{"formula": "bcc Cr", "measured": "shear modulus = 115.3 GPa (bcc), Young's modulus = 279 GPa (293 K), C11 = 350 GPa (bcc), C12 = 67.8 GPa (bcc, single crystal, 298 K, adiabatic)", "xc": "GGA-PBEsol", "mean density of states in a window of roughly ±0.2 eV centred on EF [states/eV per atom]": 0.695, "mean Fermi velocity ⟨vF⟩ [10⁵ m/s]": 5.324, "Voigt–Reuss–Hill shear modulus [GPa]": 143.8, "Young's modulus E in the Hill approximation [GPa]": 369.2, "elastic constant C11 [GPa]": 549.6, "elastic constant C12 [GPa]": 151.1}
{"formula": "Nb1 Se1 Te1", "case": "sheet", "xc": "LDA", "mean density of states in a window of roughly ±0.2 eV centred on EF [states/eV per atom]": 1.040}
{"formula": "Hf2 Mo1 Si4 Ti1", "sg": "Pm", "case": "+2% equibiaxial strain in (001), other strain components zero", "xc": "r²SCAN", "mean density of states in a window of roughly ±0.2 eV centred on EF [states/eV per atom]": 0.507, "half-trace of the in-plane stress tensor (compression negative) [GPa]": 7.459}
{"formula": "Ge1 Pd2 Si1", "sg": "Pmn21", "xc": "r²SCAN", "mean density of states in a window of roughly ±0.2 eV centred on EF [states/eV per atom]": 0.235}
{"formula": "HfNbCN", "sg": "P4/mmm", "xc": "r²SCAN", "mean density of states in a window of roughly ±0.2 eV centred on EF [states/eV per atom]": 0.356, "mean Fermi velocity ⟨vF⟩ [10⁵ m/s]": 7.942}
{"formula": "α-Fe", "measured": "shear modulus = 81.6 GPa (293 K), Young's modulus = 197 GPa (refined iron), C11 = 233 GPa (α, single crystal)", "xc": "AM05", "mean density of states in a window of roughly ±0.2 eV centred on EF [states/eV per atom]": 0.939, "mean Fermi velocity ⟨vF⟩ [10⁵ m/s]": 4.130, "spin polarization around the Fermi energy [%]": 45.79, "Voigt–Reuss–Hill shear modulus [GPa]": 101.0, "Young's modulus E in the Hill approximation [GPa]": 263.9, "elastic constant C11 [GPa]": 324.7}
{"formula": "Mo1 W1", "sg": "Cmme", "case": "+0.75% (001) biaxial strain", "xc": "GGA-PBEsol", "mean density of states in a window of roughly ±0.2 eV centred on EF [states/eV per atom]": 0.549, "mean Fermi velocity ⟨vF⟩ [10⁵ m/s]": 7.387, "ΔE vs. the undeformed cell [meV atom⁻¹]": 2.322, "half-trace of the in-plane stress tensor (compression negative) [GPa]": 3.592}
{"formula": "tetragonal perovskite SrRuO3", "sg": "I4/mcm", "case": "[100] axis strained uniaxially by +1.5%", "measured": "unstrained SrRuO3 (Pnma): ordered moment = 1.4 μB (for Ru, neutron powder diffraction)", "xc": "GGA-PBEsol", "mean density of states in a window of roughly ±0.2 eV centred on EF [states/eV per atom]": 0.552, "spin polarization around the Fermi energy [%]": -20.18, "maximum spin magnetic moment on a single atom [μ_B]": 0.849, "ΔE vs. the undeformed cell [meV atom⁻¹]": 1.496, "uniaxial stress (tension positive) [GPa]": 2.756}
{"formula": "fluorite-type Al2Cu", "sg": "Fm-3m", "case": "-1% (001) biaxial strain", "xc": "r²SCAN", "mean density of states in a window of roughly ±0.2 eV centred on EF [states/eV per atom]": 0.268, "mean Fermi velocity ⟨vF⟩ [10⁵ m/s]": 11.76, "ΔE vs. the undeformed cell [meV atom⁻¹]": 1.683, "half-trace of the in-plane stress tensor (compression negative) [GPa]": -1.860}
{"formula": "Ni1 Ru1", "sg": "Pm-3m", "xc": "GGA-PBE", "mean density of states in a window of roughly ±0.2 eV centred on EF [states/eV per atom]": 1.194, "mean Fermi velocity ⟨vF⟩ [10⁵ m/s]": 4.049, "energy relative to the P3m1 phase [meV atom⁻¹]": 127.4}
{"formula": "Co4 Mn1 Ni3", "sg": "P-4m2", "case": "-1.6% (100) biaxial strain", "xc": "GGA-PBEsol", "mean density of states in a window of roughly ±0.2 eV centred on EF [states/eV per atom]": 1.207, "spin polarization around the Fermi energy [%]": -22.38, "maximum spin magnetic moment on a single atom [μ_B]": 2.576, "ΔE vs. the undeformed cell [meV atom⁻¹]": 4.699, "half-trace of the in-plane stress tensor (compression negative) [GPa]": -4.578}
{"formula": "Bi2 Rb1", "sg": "Fd-3m", "xc": "revPBE", "remark": "doubtful", "mean density of states in a window of roughly ±0.2 eV centred on EF [states/eV per atom]": 0.655}
{"formula": "I2 In1 P2 V1", "sg": "P-6m2", "xc": "revPBE", "mean density of states in a window of roughly ±0.2 eV centred on EF [states/eV per atom]": 0.457}
{"formula": "Ge1 Si2 Sn1", "sg": "P3m1", "case": "-1.2% (10-10) biaxial strain", "xc": "SCAN", "mean density of states in a window of roughly ±0.2 eV centred on EF [states/eV per atom]": 0.018}
{"formula": "Ge3C", "sg": "P3m1", "case": "+1.6% biaxial strain in the (0001) plane", "xc": "GFN1-xTB (tight binding)", "mean density of states in a window of roughly ±0.2 eV centred on EF [states/eV per atom]": 0.140, "ΔE vs. the undeformed cell [meV atom⁻¹]": 5.316, "half-trace of the in-plane stress tensor (compression negative) [GPa]": 2.734}
{"formula": "Mo1 N2 Ti1", "sg": "P-6m2", "xc": "r²SCAN", "mean density of states in a window of roughly ±0.2 eV centred on EF [states/eV per atom]": 0.416, "mean Fermi velocity ⟨vF⟩ [10⁵ m/s]": 4.612}
{"formula": "As1 B2 N1", "sg": "Cm", "xc": "GGA-PBE", "mean density of states in a window of roughly ±0.2 eV centred on EF [states/eV per atom]": 0.203, "mean Fermi velocity ⟨vF⟩ [10⁵ m/s]": 4.961}
{"formula": "IrPt3Si4", "sg": "Pm", "case": "-3% uniaxial strain along [001], other dimensions held", "xc": "GGA-PBEsol", "mean density of states in a window of roughly ±0.2 eV centred on EF [states/eV per atom]": 0.210, "ΔE vs. the undeformed cell [meV atom⁻¹]": 15.26, "uniaxial stress (tension positive) [GPa]": -11.04}
{"formula": "As1 Ga3 Sb2", "sg": "P3m1", "xc": "MS2", "remark": "doubtful", "mean density of states in a window of roughly ±0.2 eV centred on EF [states/eV per atom]": 0.020}
{"formula": "Fe1 N1 O2 Sr1", "sg": "P4/mmm", "xc": "GGA-PBEsol", "mean density of states in a window of roughly ±0.2 eV centred on EF [states/eV per atom]": 0.436, "spin polarization around the Fermi energy [%]": -13.56, "maximum spin magnetic moment on a single atom [μ_B]": 1.918}
{"formula": "Al2 Ga2 N3 Sb1", "sg": "Pm", "case": "-2.25% equibiaxial strain in (001), other strain components zero", "xc": "LAK", "mean density of states in a window of roughly ±0.2 eV centred on EF [states/eV per atom]": 0.081}
{"formula": "Al1 Mn1 Ni1", "sg": "P63/mmc", "case": "[1-100] axis strained uniaxially by +2%", "xc": "WC", "mean density of states in a window of roughly ±0.2 eV centred on EF [states/eV per atom]": 0.660, "spin polarization around the Fermi energy [%]": -38.56, "maximum spin magnetic moment on a single atom [μ_B]": 2.857}
{"formula": "C1 N2 Zr4", "sg": "I4/mmm", "xc": "LDA", "mean density of states in a window of roughly ±0.2 eV centred on EF [states/eV per atom]": 0.505}
{"formula": "rock salt MoC", "case": "constrained to the NbC lattice", "xc": "LDA (VWN)", "mean density of states in a window of roughly ±0.2 eV centred on EF [states/eV per atom]": 0.695, "mean Fermi velocity ⟨vF⟩ [10⁵ m/s]": 5.412, "maximum spin magnetic moment on a single atom [μ_B]": 0.000}
{"formula": "PdPtTe2", "sg": "P-3m1", "case": "+2.4% uniaxial strain along [1-100]", "xc": "TPSS", "mean density of states in a window of roughly ±0.2 eV centred on EF [states/eV per atom]": 0.493}
{"formula": "C1 Hf1 N1 Ti1", "sg": "R-3m", "case": "[11-20] axis strained uniaxially by -1%", "xc": "GGA-PBEsol", "mean density of states in a window of roughly ±0.2 eV centred on EF [states/eV per atom]": 0.310, "ΔE vs. the undeformed cell [meV atom⁻¹]": 1.539, "uniaxial stress (tension positive) [GPa]": -4.648}
{"formula": "Mg1 Sb4 Zn5", "sg": "P-42m", "case": "at p = 4.5 GPa", "xc": "LDA", "remark": "doubtful", "mean density of states in a window of roughly ±0.2 eV centred on EF [states/eV per atom]": 0.176}
{"formula": "N1 Ti1", "sg": "Fm-3m", "case": "constrained to the TiC lattice", "xc": "r²SCAN", "mean density of states in a window of roughly ±0.2 eV centred on EF [states/eV per atom]": 0.452, "mean Fermi velocity ⟨vF⟩ [10⁵ m/s]": 6.728}
{"formula": "Re1 S1 Se1", "sg": "P63mc", "xc": "LDA", "mean density of states in a window of roughly ±0.2 eV centred on EF [states/eV per atom]": 0.687}
{"formula": "InBSb2", "sg": "P-4m2", "case": "+3% uniaxial strain along [001]", "xc": "r²SCAN", "remark": "doubtful", "mean density of states in a window of roughly ±0.2 eV centred on EF [states/eV per atom]": 0.099}
{"formula": "Ge1 In1 P1", "sg": "P63/mmc", "case": "constrained to the InBGe lattice", "xc": "GGA-PBE", "mean density of states in a window of roughly ±0.2 eV centred on EF [states/eV per atom]": 0.444}
{"formula": "C1 Nb1 V1", "sg": "P3m1", "case": "+3% (11-20) biaxial strain", "xc": "GGA-PBEsol", "mean density of states in a window of roughly ±0.2 eV centred on EF [states/eV per atom]": 0.552, "ΔE vs. the undeformed cell [meV atom⁻¹]": 29.55, "half-trace of the in-plane stress tensor (compression negative) [GPa]": 12.49}